Simulation summary

1. ZrSnO3 (Amm2), (100) surface: r²SCAN+rVV10 surface energy 1.0 J/m²
2. hexagonal Li₂Pt (P6/mmm, #191): DFT (r2SCAN) formation energy -0.6 eV per atom
3. cubic CsAg (Pm-3m, #221): DFT (r2SCAN) bulk modulus 9 GPa
4. marcasite-type ruthenium diantimonide (Pnnm, #58): r²SCANh volume 21 Å³ per atom [expt.: volume = 21.05 Å³/atom (diffraction)]
5. triclinic Na₄TeO₅ (P-1, #2), V_O⁰, in the oxygen-rich limit: r²SCANh formation energy 3.1 eV
6. trigonal Ca₇Ru₁₆VO₄₈ (P-31m, #162): DFT (r2SCAN) volume 12 Å³ per atom
7. monoclinic CoNbO₄(110) surface (C2/m, #12), atoms: as cut: band alignment in G0W0 (on r²SCAN's bands) ionisation energy by G0W0 6.40 eV, electron affinity by G0W0 4.58 eV
8. monoclinic CuTaO₃ (C2/m, #12): DFT (r2SCAN) calculated least direct gap 1.83 eV [expt.: CuTaO3 (R-3c): band gap = 2.23 eV (powder, diffuse reflectance)]
9. Er4GeSe3 (I4/mmm): r²SCAN+rVV10 elongation of the equilibrium shape 1.04, flatness of the equilibrium shape 1, mean surface energy of the equilibrium shape 0.88 J/m², formation energy of a 5 nm particle -1.688 eV per atom, sphericity of the equilibrium shape 0.82
10. tetragonal NiIn₃ (P4₂/mnm, #136): r²SCAN+rVV10 net magnetic moment 0.0 μB per atom
11. hexagonal delafossite copper scandium oxide: hybrid DFT (HSE06) calculated least direct gap 3.74 eV [expt.: CuScO2 (3-layer polytype, R-3m): optical gap = 3.88 eV (powder, UV-vis absorption spectra)]
12. trigonal Cd₃Te₂S (P3m1, #156), In_Cd: derived from HSE06, and from a hydrogen-like model (on r²SCAN+rVV10's band mass), and from the study of a defect (r²SCAN+rVV10, against HSE06's band edges) formation energy of ionised In at the conduction-band bottom 0.22 eV
13. trigonal Rb₃ScV₂O₈ (P-3m1, #164): hybrid DFT (HSE06) calculated band gap 4.7 eV
14. tetragonal UNi₂Ge₂ (I4/mmm, #139): DFT (r2SCAN) formation energy -0.5 eV per atom
15. hexagonal Mn₃N(11-21) surface (P6₃22, #182): DFT (r2SCAN) adsorption energy of whole H2O in r2SCAN -0.90 eV
16. λ-lanthanum borate: hybrid DFT (HSE06) calculated band gap 6.7 eV